Calculated properties

Ti3Ir2NiGa3 [P-62m, No. 189] | PBEsol | K0 190 GPa
HfTi2N3 [P-1], neutral Hf-on-Ti antisite (site 2 of 2), 24-atom cell, from the pure elements | HSE06 (remark: doubtful: it includes the strain energy of another functional's geometry) | formation energy 0.21 eV
Ag2CoIrTe4 [P2/m, No. 10] | MACE-MPA-0 (machine-learned potential) | formation energy referenced to the R-3m phases of AgIrTe2 and AgCoTe2 16.68 meV/atom
SnPtSe4 [C2/m, No. 12] | HSE06+D3(BJ) | computed largest gap near EF 0.798 eV | computed energy gap between occupied and unoccupied states 0.798 eV
NaCuClI [P3m1, No. 156] | DD-RSH-CAM | computed largest gap near EF 4.816 eV | computed energy gap between occupied and unoccupied states 4.816 eV
IrNi [I41/amd], (001) surface, 9.3 Å film | MS-B86bl | density of states N(E) averaged over approximately EF ± 0.2 eV 1.406 states/eV per atom
(10-10) D019 MoIr3 surface, 9.5-Å-thick slab | r2SCAN | nearest-neighbor distance averaged over all atoms 2.662 angstrom | distance between the top and bottom atomic planes of the slab 7.701 angstrom | shortest interatomic distance d_min 2.649 angstrom
ScOBr [Pmmn, No. 59], 2D sheet, 1-layer | r²SCAN+D3(BJ) | energy of cleavage 0.23 J/m²
Zr4V2C3N3 [P3m1, No. 156], neutral Vac_C (site 2 of 3), relative to the pure elements, supercell of 36 atoms | r2SCAN (remark: doubtful) | formation energy 1.50 eV
(0001) CrPt3 surface [P6_3/mmc, No. 194], 4.5-Å-thick slab | HSE06 (remark: doubtful: the cells may be in different spin or electronic states, so their differences needn't come from the stated change) | magnetization M 0.85 μB/atom
MoNiCu [P-6m2] | r2SCAN | lattice parameter a 4.119 angstrom | unit-cell parameter c 2.515 angstrom | calculated density 9.807 g/cm3 | nearest-neighbor distance averaged over all atoms 2.424 angstrom | shortest interatomic distance d_min 2.378 angstrom
(110) Ti2CoGa surface [P4/mmm, No. 123], 9.8-Å-thick slab | v2-sregTM | electron work function 4.24 eV
TiGeO4, slab model of the (100) surface, thickness t ≈ 9 Å (ordered-cell indices), Sn substitution at the outermost Ti sites | PBEsol | nearest-neighbor distance averaged over all atoms 1.884 angstrom | thickness t measured between outermost atomic centres 8.611 angstrom | distance from a substituted site to the nearest host atom in the film 1.948 angstrom
Hf4ZrS2Se8 [P3m1, No. 156], Ta_Hf (site 4 of 4), substituted fraction x = 1/12 | rVV10 (remark: doubtful: the moment doesn't fit the electron count, so bands are partly filled on this k-mesh) | computed energy gap between occupied and unoccupied states 0.000 eV
ordered SrGa1.5Al0.5 [P-6m2, No. 187], neutral Al_i, relative to the pure elements, supercell of 24 atoms | HSE06 (remark: doubtful: it includes the strain energy of another functional's geometry) | formation energy 1.21 eV
Zr2Ni3Sn2 [R3m, No. 160] | r²SCAN+SOC | density of states N(E) averaged over approximately EF ± 0.4 eV 0.485 states/eV per atom
Ag4GaSn [C2/m, No. 12], neutral Sn_i, periodic cell with 24 atoms | r2SCAN | largest host-atom relaxation distance 3.296 angstrom
Ru2CoAg [P3m1] | PBEsol | magnetization M 0.35 μB/atom
La2NiSb [Pnma], (010) surface, 11.2 Å film | PBEsol | surface formation energy 1.14 J/m²
(110) half-Heusler LiMgN surface, 3.5-Å-thick slab | sX-LDA | computed minimum direct band gap 1.717 eV [lab value: bulk LiMgN (alloy, Fm-3m): band gap 3.2 eV (photoacoustic spectroscopy)]
(100) CuTa2O6 surface [P-1, No. 2], 7.3-Å-thick slab | PBEsol+DMFT (remark: not the ground state) | maximum PM-phase persistent d-shell moment 0.853 Bohr magnetons | largest equal-time local magnetic moment of any d shell 0.942 Bohr magnetons
Sc5As4S [I4/m] | HSE06 (remark: doubtful: it includes the strain energy of another functional's geometry) | E_f -1.72 eV per atom
Ag4TeSe2S3 [C2/m, No. 12] | r2SCAN | density of states N(E) averaged over approximately EF ± 0.4 eV 0.473 states/eV per atom
KLuO2 [P63/mmc] | optPBE-vdW | computed bandgap energy 3.73 eV